According to PET-OMat-S (machine-learned potential), ordered Sc₀.₅Al₀.₅N (P4mm) has a formation energy per atom of -1.50 eV/atom.
At the HSE level, AgAcOTe (P4/nmm) shows a cell volume per atom of 23.7 Å³ per atom.
According to GGA-PBEsol, RbLi₂PS₄ (I-42m) has a Debye temperature ΘD from the average sound velocity of 296.5 K.
At the HLE16 level, AuSbO4 (C2/c) (remark: doubtful) shows a conduction-band effective mass of 3.64 m_0.
According to rVV10, PdIrNb₆ (I4/mmm) has a cell volume per atom of 17.7 Å³ per atom.
At the LDA level, CuCdMg₂S₄ (R3m) shows a formation energy per atom of -0.90 eV/atom.
According to r2SCAN+D3(BJ)-ATM+SOC, Cd₂Rh₃Sb (P-3m1) has a cell volume per atom of 16.2 Å³ per atom.
At the HSE06+D3(BJ) level, TaFeTe₃ (P2₁/m) shows a magnetic moment of 0.57 μB/atom.
At the GGA-PBEsol level, ordered CdS₀.₈Te₀.₂ (I-4m2) shows a formation energy per atom of -0.57 eV/atom.
As measured, IrV3 (Pm-3n) has a volume of 13.70 Å³/atom (diffraction). At the LDA level, A15 IrV₃ shows a cell volume per atom of 12.9 Å³ per atom.
At the PET-OMat-S (machine-learned potential) level, BiSnAg₄ (P4/mmm) shows a cell volume per atom of 21.5 Å³ per atom.
At the PET-MAD-S 1.6+D3(BJ) (machine-learned potential) level, LiBa2CuSb2 (P-6m2) shows an incompressibility of 40 GPa.
According to BEEF-vdW, SnBaO₂ (Pmmn) has a hole effective mass (harmonic mean over directions) of 2.098 m_0.
According to r²SCAN, Sn3Si11 (R3m) (remark: doubtful: the gap is so narrow that the bands may be inverted) has a conduction-band effective mass of 0.28 m_0.
At the DSH level, SrCa2O3 (P-3m1) (at 12 GPa) shows a theoretical minimum direct band gap of 6.862 eV.
According to OFR2, Al₃Rh₂Nb (P4/mmm) has a formation energy per atom of -0.82 eV/atom.